DFT results

FeK2RbF6 (P2_1/c) by r²SCAN → highest spin moment of any atom 4.290 Bohr magnetons
ErOF (Cmme) by r2SCAN-L → highest spin moment of any atom 2.883 Bohr magnetons
BiCrO3 (Pm-3m) by PBEsol+SOC → highest spin moment of any atom 2.443 Bohr magnetons, largest single-atom μ_orb (magnitude) 0.063 Bohr magnetons [lab value: BiCrO3 (monoclinic distorted perovskite, C2/c): ordered moment = 2.55 μB (powder, for Cr, neutron diffraction)]
GaVO3 (P6_3/mmc) by HSE → highest spin moment of any atom 1.885 Bohr magnetons
K2BaMnV2O8 (P-3m1), -1% biaxial strain in the (11-20) plane by mBJ → highest spin moment of any atom 4.449 Bohr magnetons
Pd5Mn (Amm2), +0.75% uniaxial strain along [100] by HSE (remark: doubtful: the result may have an error that comes from the set-up or the analysis) → highest spin moment of any atom 4.480 Bohr magnetons
defect chalcopyrite Ga2CoS4, spins up-up-down by PBEsol+SOC → highest spin moment of any atom 2.103 Bohr magnetons, largest single-atom μ_orb (magnitude) 0.144 Bohr magnetons, energy relative to the state initialized with parallel spins -9.872 meV per Co atom
Mn3HgSe3Te (P3m1), spins ferromagnetic by MVS → highest spin moment of any atom 4.517 Bohr magnetons
Cr3Fe2O12 (P2_1/c) by GGA-PBEsol (remark: not the ground state) → highest spin moment of any atom 3.711 Bohr magnetons
SnCuBaF6 (C2) by r²SCAN → highest spin moment of any atom 0.761 Bohr magnetons, median energy of optical transitions 9.099 eV
TlFeO3 (R-3) by HSE → highest spin moment of any atom 2.873 Bohr magnetons
Ba2CoCrO5 (Ima2) by PBE+U → highest spin moment of any atom 2.590 Bohr magnetons
IrTiHf2O8 (C2/m), -4.5% biaxial strain in the (001) plane, other dimensions held by HSE → highest spin moment of any atom 0.708 Bohr magnetons
C4H14F2CoN2O6 (P2_1/c) by HISS → highest spin moment of any atom 2.754 Bohr magnetons
Na3CrH6 (C2/m), -1.5% biaxial strain in the (001) plane by mBJ → highest spin moment of any atom 2.847 Bohr magnetons, median energy of optical transitions 8.471 eV
VInBaF6 (P3m1), spins up-up-down by WC → highest spin moment of any atom 1.795 Bohr magnetons
RuAgF6 (P-31c) by GGA-PBEsol → highest spin moment of any atom 1.664 Bohr magnetons
Al4CoCdO8 (F-43m) by LDA+U → highest spin moment of any atom 2.590 Bohr magnetons
CuSO4 (C2/c) by vdW-DF-cx → highest spin moment of any atom 0.588 Bohr magnetons [lab value: CuSO4 (Pnma): ordered moment = 0.83 μB (for Cu, 4.2 K)]
VZrSi2O7 (C2), spins ferromagnetic by optB88-vdW → highest spin moment of any atom 2.649 Bohr magnetons
CuCoCa2N2 (Pmmm) by HSE → highest spin moment of any atom 1.731 Bohr magnetons
CrIrAl2O8 (Cmmm), on the lattice of Sc2IrCrO8 by HSE → highest spin moment of any atom 2.228 Bohr magnetons
CuZnS2O8 (C2/m), +2.25% biaxial strain in the (001) plane, other dimensions held by r²SCAN → highest spin moment of any atom 0.735 Bohr magnetons, strain energy 7.171 meV/atom, average in-plane stress (σ_xx + σ_yy)/2 (tensile > 0) 4.332 GPa
Fe2SrBa3O9 (P-3m1) by TM → highest spin moment of any atom 2.250 Bohr magnetons